Computed values

Sc₃Cu₄Si₄ (Immm, orthorhombic) | r2SCAN, from the optical spectrum | plasma frequency of the conduction electrons: 3.17 eV
Dy₆Ni₂Ga (Immm, orthorhombic) | r2SCAN, from the optical spectrum | plasma frequency of the conduction electrons: 1.88 eV
3R-NbSe2 (R3m) | r2SCAN, from the optical spectrum | plasma frequency of the conduction electrons: 2.84 eV; vs lab value: NbSe2 (P63/mmc): plasma energy 1.21 eV (along c, from the integrated optical conductivity, on a single crystal)
ScAu₂Al (Fm-3m, cubic) | r2SCAN, from the optical spectrum | plasma frequency of the conduction electrons: 6.25 eV
Cu₅Ge (R32, rhombohedral) | r2SCAN, from the optical spectrum | plasma frequency of the conduction electrons: 6.32 eV
ScCu₂ (I4/mmm, tetragonal) | r2SCAN, from the optical spectrum | plasma frequency of the conduction electrons: 4.69 eV
In₈Se (I4/mmm, tetragonal) | r2SCAN, from the optical spectrum | plasma frequency of the conduction electrons: 5.85 eV
delta-TaN (Fm-3m) | r2SCAN, from the optical spectrum | plasma frequency of the conduction electrons: 10.99 eV
Sc₂TiN₃ (I4/mmm, tetragonal) | r2SCAN+rVV10, from the optical spectrum | plasma frequency of the conduction electrons: 5.03 eV
Ca₅Pd₆Ge₆ (Im-3m, cubic) | r2SCAN, from the optical spectrum | plasma frequency of the conduction electrons: 3.90 eV
Ga8Se (I4/mmm), wavelength: 555, thickness: 200 | PBEsol, from the optical spectrum | plasma frequency of the conduction electrons: 7.72 eV
ZrMo7 (P4/mmm), wavelength: 633, thickness: 10 | PBEsol, from the optical spectrum | plasma frequency of the conduction electrons: 6.80 eV
Cu3Au-type MnNi₃ | r2SCAN, from the optical spectrum | plasma frequency of the conduction electrons: 5.88 eV
DyIr₂Si₂ (P4/nmm, tetragonal), wavelength: 633, thickness: 10 | r2SCAN, from the optical spectrum | plasma frequency of the conduction electrons: 4.17 eV
Li₂Sr₂Nb₃O₁₀ (I4/mmm, tetragonal) | r2SCAN+rVV10, from the optical spectrum | plasma frequency of the conduction electrons: 2.45 eV
TiTa₃ (Amm2, orthorhombic) | r2SCAN, from the optical spectrum | plasma frequency of the conduction electrons: 5.47 eV